DFT results

- silicon(IV) oxide [Cc], +2% uniaxial deformation along [010]: GGA-PBE (remark: doubtful) orientationally averaged effective hole mass (harmonic average) 2.086 m_0
- ordered Sc0.75Al0.25N [P4/mmm]: PET-OMat-S (machine-learned potential) volume per atom 10.9 A^3/atom
- Pb2HgSn2Te5 [P4mm], at p = 1 GPa: r²SCAN relative volume change -2.178 %
- AuCu3-type ScIn3 [Pm-3m]: GGA-PBEsol volume per atom 22.2 A^3/atom [measured: volume 22.18 Å³/atom (diffraction)]
- In2Ga6TeSe7 [P3m1], [1-100]–[0001] shear strain: +5.4%: PBE+D3(BJ) CBM effective mass 0.08 m_0
- CuCd [Pm-3m], +1.5% biaxial strain parallel to (001): LAK (remark: doubtful) elastic strain energy 2.547 meV/atom
- YInN2 [P3m1]: RPBE lowest zone-center optical phonon frequency (negative if imaginary) 99.37 cm⁻¹
- SnSiMoO6 [R3]: LDA DOS near E_F (about ±0.2 eV) 0.373 states/eV per atom, spin polarisation in the vicinity of the Fermi level 99.91 %, largest single-site spin moment (m_max) 1.549 Bohr magnetons
- HfSiO4 [I41md], on the lattice of GeSiO4: HSE06@PBE calculated E_gap 5.73 eV [measured: unstrained HfSiO4 (amorphous): band gap 6.0 eV]
- In2Hf2O7 [C2/m], [010]–[100] shear strain: +2.25%: GGA-PBE average nearest-neighbor distance ⟨d_NN⟩ 1.999 angstrom, shortest In–X distance (X in the first shell) 2.121 angstrom, distance from In to its farthest first-shell neighbor 2.331 angstrom
- Li2TaNbO6 [C2], +3% uniaxial strain along [001]: revPBE calculated minimum direct energy gap 4.052 eV
- zinc blende Si0.5Ge0.5, +2% uniaxial deformation along [111]: optB86b-vdW orientationally averaged effective hole mass (harmonic average) 0.137 m_0, elastic strain energy 4.148 meV/atom, axial stress under uniaxial loading (tensile positive) 3.127 GPa
- PbZrNBi [P3m1]: rSCAN DOS near E_F (about ±0.2 eV) 0.391 states/eV per atom, Fermi velocity averaged over the Fermi surface 8.789 10⁵ m/s
- Sn2GeSiO8 [P1]: SevenNet-l3i5 (machine-learned potential) volume per atom 10.7 A^3/atom
- TiO2(B) [C2/m], +0.75% biaxial strain in the (100) plane: GFN1-xTB (tight binding) (remark: doubtful) orientationally averaged effective hole mass (harmonic average) 3.179 m_0 [measured: unstrained TiO2 (anatase, I41/amd): hole mass 0.8 m_e]
- Na2KTe3 [P-62m]: SevenNet-l3i5 (machine-learned potential) isotropic shear modulus μ (Hill approximation) 6.24 GPa, Hill Young's modulus E_H 16.98 GPa
- rhombohedral BiAlO3 [R3c], -2% biaxial strain in the (0001) plane: GGA-PBEsol lattice strain perpendicular to the (0001) planes 0.974 %
- ordered Hf0.5Zr0.5O2 [Pc], -1.6% biaxial strain parallel to (001): PET-OMAD-S (machine-learned potential) (remark: without LO-TO splitting) maximum zone-center phonon frequency (no LO-TO splitting) 729 cm⁻¹
- ZrTaN2 [P-6m2], keeping the ZrMoN2 lattice: GGA-PBEsol calculated E_gap 0.00 eV
- ordered Sc0.5In0.5N [P4/mmm]: r²SCAN (remark: without LO-TO splitting) maximum zone-center phonon frequency (no LO-TO splitting) 523 cm⁻¹
- VSnS3Se [P3m1]: r2SCAN+rVV10 net magnetization 0.18 μB/atom
- InGaAl2N4 [Ama2]: PBEsol+D3(BJ) (remark: doubtful: it includes the strain energy of another functional's geometry) relative energy E_rel (reference: I-4 ordering) 2.669 meV/atom
- ordered Ga0.375Al0.625As [P3m1], -1.2% biaxial strain parallel to (11-20): GGA-PBE calculated minimum direct energy gap 0.775 eV
- TaNbTiN3 [Amm2]: SCAN (remark: doubtful: it includes the strain energy of another functional's geometry) formation energy per atom -1.41 eV/atom